Simulation summary

crystal & symmetry & case & experimental value & functional & remark & result \\
\hline
Ga₂AlB₂As₅ & No. 8 & -0.5% biaxial strain in the (010) plane & - & hybrid DFT (HSE06) & - & calculated bandgap 1.21 eV \\
CaAgAs₂ & No. 129 & - & - & vdW-DF-cx & - & D(E) averaged from about 0.2 eV below to about 0.2 eV above EF 0.587 states/eV per atom \\
Rh₄AuIn₃ & No. 123 & - & - & vdW-DF-cx & doubtful: it includes the strain energy of another functional's geometry & E_f -0.27 eV atom⁻¹ \\
Sn₃PtSSe₇ & No. 8 & - & - & evGW0@r2SCAN & - & calculated bandgap 1.16 eV \\
MoO₃ (molybdic anhydride) & No. 63 & +2% uniaxial strain along [100] & - & r2SCAN+rVV10 & - & maximum first-shell O–neighbour separation r_max 1.934 Å; mean lateral strain ε_lat -0.269 % \\
Hf3Ga2 & P4/mbm & +3% biaxial strain in the (001) plane & - & hybrid DFT (HSE06) & - & D(E) averaged from about 0.2 eV below to about 0.2 eV above EF 0.702 states/eV per atom; half-trace of the in-plane stress tensor (compression negative) 1.738 GPa \\
CuCr₂S₄ (copper thiochromite) & No. 141 & +1% biaxial strain in the (001) plane & - & DFT (PBEsol) & - & lattice strain Δd/d0 of the (001) planes -1.053 % \\
Fe₂CoMn₃ & No. 10 & -0.5% biaxial strain in the (010) plane & - & MEAM (force field) & - & mean atomic volume 11.8 Å^3/atom \\
Ba₅BiSbO₂ & No. 8 & - & - & DFT (PBEsol) & - & calculated lowest direct band-gap energy E_dir 1.017 eV \\
PdGe (palladium monogermanide) & No. 216 & - & - & mBEEF & - & E_f -0.10 eV atom⁻¹ \\
NbTe₄ (niobium tetratelluride) & No. 124 & +1.5% biaxial strain in the (100) plane & unstrained NbTe4 (tP10 subcell, P4/mcc): a = 6.499, c = 6.837 Å (subcell of the true structure) & DFT (r2SCAN) & - & c 7.043 Å; crystallographic density Dx 6.469 g/cc; mean distance to the closest neighbouring atom 2.907 Å; shortest Te–neighbor distance in the first coordination shell 2.902 Å; maximum first-shell Te–neighbour separation r_max 3.015 Å; lattice strain Δd/d0 of the (100) planes -0.500 % \\
Pt₂Se₃ & No. 166 & -2% biaxial strain in the (0001) plane & - & BEEF-vdW & - & D(E) averaged from about 0.2 eV below to about 0.2 eV above EF 0.246 states/eV per atom; E_strain 8.547 meV atom⁻¹; half-trace of the in-plane stress tensor (compression negative) -3.021 GPa \\
C2H8IN & C2/m & at 3 GPa & - & HSE06+D3(BJ) & without LO-TO splitting & highest optical phonon frequency at Γ 3197 1/cm \\
CrAu₂ & No. 139 & - & - & PET-OMat-S (machine-learned potential) & - & mean atomic volume 17.1 Å^3/atom \\
1T-tantalum disulphide & - & - & TaS2 (Fmm2): volume 35.06 Å³/atom (diffraction) & DFT (LDA) & - & mean atomic volume 18.0 Å^3/atom \\
BaHfN₂ & No. 129 & - & - & DFT (PBEsol) & - & E_f -1.51 eV atom⁻¹ \\
TiFe₂In & No. 123 & - & - & MS0 & doubtful & E_f -0.15 eV atom⁻¹ \\
gupeiite (triiron silicide) & - & -2.4% uniaxial strain along [001] & unstrained Fe3Si (Fm-3m): volume 11.34 Å³/atom (diffraction) & hybrid DFT (HSE06) & doubtful & mean atomic volume 12.2 Å^3/atom \\
ZrNb₂AlC₂ & No. 194 & - & - & hybrid DFT (HSE06) & - & D(E) averaged from about 0.4 eV below to about 0.4 eV above EF 0.233 states/eV per atom \\
Hg₃Mg₅S₇Se & No. 156 & -1% biaxial strain in the (0001) plane & - & DFT (LDA) & - & CBM effective mass 0.14 mₑ \\
PbRhO₃ & No. 194 & - & - & hybrid DFT (HSE06) & - & calculated bandgap 0.00 eV \\
Tl₄MoS₄ & No. 215 & - & - & MACE-MPA-0 (machine-learned potential) & - & G_Hill 1.33 GPa; Young's modulus (Voigt–Reuss–Hill average) 3.89 GPa; elastic stiffness coefficient c11 20.72 GPa; elastic stiffness coefficient c12 13.96 GPa; elastic stiffness coefficient c44 0.63 GPa; ν_VRH 0.460 \\
Mg₄Au₃In & No. 123 & - & - & PET-OMat-S (machine-learned potential) & - & lowest zone-center optical phonon frequency (negative if imaginary) 37.29 1/cm \\
C₂H₁₂N₁₂O₄ & No. 15 & at 3 GPa & C2H12N12O4 (C2/c) at ambient pressure: volume 9.21 Å³/atom (173 K, diffraction) & PET-MAD-S 1.6+D3(BJ) (machine-learned potential) & - & mean atomic volume 8.1 Å^3/atom \\